DFT results

According to ωB97M-V//r2SCAN+rVV10, the reaction S-H* + SiH3(NiPr2) → S-SiH3* + HNiPr2 (first ligand exchange) on Ge(100)-(2×1), with one SH and one H on each dimer, and every SH on the same side of the row (1.28 nm² cell) (remark: not checked against measurements) has a pre-reaction adsorption energy, negative when bound of -0.64 eV, a reaction energy from separated reactants to separated products of -0.54 eV, a pre-desorption reaction energy, from separated reactants to adsorbed products of -1.07 eV and an energy cost of desorbing the gaseous product from the surface of 0.53 eV.
At the RPBE level, cubic rhodium silicide (space group P213) (B20-type structure) shows a lattice parameter along the a axis of 4.739 angstrom. In the lab, it shows a = 4.675 Å.
At the DFT (r2SCAN) level, a vanadium atom occupying a W lattice site in trigonal tungsten semicarbide (space group P-31m) (Δμi ≤ 0 and vacancy E_f ≥ 0 as the only bounds on the rich limits, no limits from other compounds) (remark: not checked against measurements) shows a solution energy of V under W-rich conditions, relative to bulk V of -1.17 eV and a solution energy of V under C-rich conditions, relative to bulk V of -1.21 eV.
According to B3LYP-D4/C-PCM, the first transition state in the aqueous cleavage of the Si-N bond of Si(NH2)2(OH)-NHSiH3 (a cluster model of silicon nitride) by acid hydrolysis with H3O⁺ (4 further explicit waters, etchant at 1 mol/L, associative path; at this point: Si-O forms) has a Si–N(leaving group) distance of 1.705 angstrom, an absolute value of the imaginary frequency of 139 cm^-1, an incipient Si–O bond length of 2.388 angstrom and an angle between the forming bond and the leaving-group bond of 84 deg.